HInO2 (100) surface (Pmn2_1), slab thickness = 4.9 Å by PBEsol => theoretical band gap 1.56 eV [lab value: HInO2 (Pmn21): optical gap 3.7 eV (at an unstated temperature, by diffuse reflectance, on a powder)]
CsPbF3 (Amm2) by r²SCAN => theoretical band gap 3.47 eV
tetragonal rutile SnO2 (100) surface, slab thickness = 9.5 Å by HSE06@PBE => theoretical band gap 3.14 eV [lab value: bulk SnO2 (rutile, P42/mnm): band gap 3.7 eV]
orthorhombic SnSe (Pnma), sheet, 3 layers thick by SCAN => theoretical band gap 0.89 eV [lab value: SnSe (alpha phase monolayer, staggered black-phosphorus type, Pnma): band gap 2.12 eV (monolayer, film, 4.2 K, scanning tunneling spectroscopy)]
HfPdBi (I4mm) by PBEsol => theoretical band gap 0.00 eV
rock-salt SrO (Fm-3m) by r²SCAN => theoretical band gap 3.72 eV [lab value: band gap 5.8 eV]
GeSb2Te4 (R3m) by HSEsol => theoretical band gap 0.39 eV
ZrO2 (P42/nmc), (100) surface, 9.0 Å film by HSE06@PBE => theoretical band gap 4.73 eV [lab value: bulk ZrO2 (tetragonal, P42/nmc): band gap 5.8 eV]
zinc-blende SiGe by LDA => theoretical band gap 0.49 eV [lab value: Si0.5Ge0.5 (alloy, amorphous): optical gap 1.45 eV (film, hydrogenated a-Si,Ge:H, about 50 at.% Ge, glow discharge, Tauc plot)]
MgCd2Te3 (010) surface (Imm2), slab thickness = 20.6 Å by HSE06@PBE => theoretical band gap 2.24 eV
Pt3S2Se4 (C2/m), sheet, layer number N = 1 by LDA => theoretical band gap 1.44 eV
CaCo2Ge2 (I4/mmm), (101) surface, 7.4 Å film by PBE => theoretical band gap 0.00 eV
WS2 (P6_3/mmc), sheet, 2 layers thick by rev-vdW-DF2 => theoretical band gap 1.40 eV [lab value: WS2 (tetralayer, P63/mmc): optical gap 1.49 eV (few layers, 4 layers, 300 K, photoluminescence)]
In2GaAs2Sb (010) surface (Imm2), slab thickness = 19.3 Å by r²SCAN+D3(BJ) => theoretical band gap 0.64 eV
cubic diamond (C) by HSE06@PBE => theoretical band gap 5.27 eV [lab value: band gap 5.5 eV (diamond, 298 K)]
Zn4SSe2Te (P3m1) by WC => theoretical band gap 0.28 eV
Hf3S5Se (R3), sheet, 2 layers thick by PBEsol => theoretical band gap 1.01 eV [lab value: bulk Hf3S5Se (alloy, P-3m1): band gap 1.73 eV (300 K, optical absorption edge)]
CaCO (I4mm), (100) surface, 3.6 Å film by PBE => theoretical band gap 0.00 eV
ThAgPO (100) surface (P4/nmm), slab thickness = 4.0 Å by PBEsol => theoretical band gap 0.16 eV
GaAlNP (P3m1), (11-20) surface, 5.2 Å film by WC => theoretical band gap 1.29 eV
Rb2ClI (110) surface (P4/mmm), slab thickness = 11.7 Å by HSE06@PBE => theoretical band gap 4.44 eV
ZnGeBr6 (R3), sheet, 2 layers thick by LDA => theoretical band gap 1.28 eV
t-PtBi2 (10-10) surface, slab thickness = 11.6 Å by r²SCAN+SOC => theoretical band gap 0.00 eV [lab value: bulk PtBi2 (trigonal layered, P31m): band gap 0 eV (metallic, no gap)]
YTaO4 (P2/c) by PBE0@PBE => theoretical band gap 6.74 eV [lab value: optical gap 5.1 eV (at an unstated temperature, from absorption and luminescence, on a powder)]